Calculated properties

crystal, symmetry, experimental value, method, remark, result
tetragonal La2ErAg, "I4/mmm, tetragonal", -, MACE-MPA-0 (machine-learned potential), -, single-crystal elastic constant C44 26.85 GPa; Hill-averaged Poisson ratio 0.271; longitudinal sound velocity vl (polycrystalline) 3.035 km/s; transverse wave speed cT in a polycrystalline solid 1.700 km/s; Debye temperature from elastic constants 180.5 K
TiW2Cu, P4mm, -, PET-MAD-S 1.6 (machine-learned potential), -, single-crystal elastic constant C44 89.54 GPa; Hill-averaged Poisson ratio 0.298; longitudinal sound velocity vl (polycrystalline) 4.750 km/s; transverse wave speed cT in a polycrystalline solid 2.547 km/s; Debye temperature from elastic constants 343.5 K
SrMnWO6, P312, -, MACE-MPA-0 (machine-learned potential), -, single-crystal elastic constant C44 29.40 GPa; Hill-averaged Poisson ratio 0.303; longitudinal sound velocity vl (polycrystalline) 5.004 km/s; transverse wave speed cT in a polycrystalline solid 2.659 km/s; Debye temperature from elastic constants 366.8 K
rhombohedral Ca2NiPdO6, "R3, rhombohedral", -, PET-OMat-S (machine-learned potential), -, single-crystal elastic constant C44 64.42 GPa; Hill-averaged Poisson ratio 0.290; longitudinal sound velocity vl (polycrystalline) 6.052 km/s; transverse wave speed cT in a polycrystalline solid 3.290 km/s; Debye temperature from elastic constants 473.8 K
tetragonal ordered Sn0.125Ge0.875, "P-4m2, tetragonal", -, PET-OMat-S (machine-learned potential), -, single-crystal elastic constant C44 44.78 GPa; Hill-averaged Poisson ratio 0.221; calculated Vickers hardness (empirical relation) 5.318 GPa; longitudinal sound velocity vl (polycrystalline) 4.386 km/s; transverse wave speed cT in a polycrystalline solid 2.626 km/s; Debye temperature from elastic constants 293.9 K
cubic Sc2IrCu, "Fm-3m, cubic", -, hybrid DFT (HSE06), -, single-crystal elastic constant C44 59.47 GPa; Hill-averaged Poisson ratio 0.335; longitudinal sound velocity vl (polycrystalline) 4.810 km/s; transverse wave speed cT in a polycrystalline solid 2.398 km/s; Debye temperature from elastic constants 312.4 K
rhombohedral InAl6P6Sb, "R3m, rhombohedral", -, PET-OMAD-S (machine-learned potential), -, single-crystal elastic constant C44 31.41 GPa; Hill-averaged Poisson ratio 0.296; calculated Vickers hardness (empirical relation) 5.286 GPa; longitudinal sound velocity vl (polycrystalline) 6.217 km/s; transverse wave speed cT in a polycrystalline solid 3.348 km/s; Debye temperature from elastic constants 396.0 K
tetragonal NbWAu8, "P4/m, tetragonal", -, MACE-MPA-0 (machine-learned potential), -, single-crystal elastic constant C44 47.80 GPa; Hill-averaged Poisson ratio 0.392; longitudinal sound velocity vl (polycrystalline) 3.477 km/s; transverse wave speed cT in a polycrystalline solid 1.465 km/s; Debye temperature from elastic constants 189.9 K
tetragonal La2YScGa4, "P4/mmm, tetragonal", -, PET-OMAD-S (machine-learned potential), -, single-crystal elastic constant C44 43.23 GPa; Hill-averaged Poisson ratio 0.347; longitudinal sound velocity vl (polycrystalline) 3.832 km/s; transverse wave speed cT in a polycrystalline solid 1.855 km/s; Debye temperature from elastic constants 219.6 K
rhombohedral CoPdSe3, "R3c, rhombohedral", -, PET-OMAD-S (machine-learned potential), -, single-crystal elastic constant C44 42.78 GPa; Hill-averaged Poisson ratio 0.354; longitudinal sound velocity vl (polycrystalline) 4.625 km/s; transverse wave speed cT in a polycrystalline solid 2.199 km/s; Debye temperature from elastic constants 282.3 K
wurtzite InSb, -, "InSb (F-43m): Poisson's ratio = 0.298 (isotropic average of measured elastic constants), Knoop hardness = 2.2 GPa, longitudinal speed of sound = 3.7 km/s, transverse speed of sound = 1.91 km/s (293 K); InSb (phase not stated): Debye temperature = 205 K (listed as high-temperature value)", DFT-PBEsol, -, single-crystal elastic constant C44 16.26 GPa; Hill-averaged Poisson ratio 0.298; calculated Vickers hardness (empirical relation) 2.996 GPa; longitudinal sound velocity vl (polycrystalline) 3.489 km/s; transverse wave speed cT in a polycrystalline solid 1.871 km/s; Debye temperature from elastic constants 190.8 K
tetragonal Co2AgCu3, "P4/mmm, tetragonal", -, DFT-PBEsol, doubtful: the cell is unstable against strain in DFT, single-crystal elastic constant C44 85.64 GPa; Hill-averaged Poisson ratio 0.346; longitudinal sound velocity vl (polycrystalline) 5.099 km/s; transverse wave speed cT in a polycrystalline solid 2.473 km/s; Debye temperature from elastic constants 361.5 K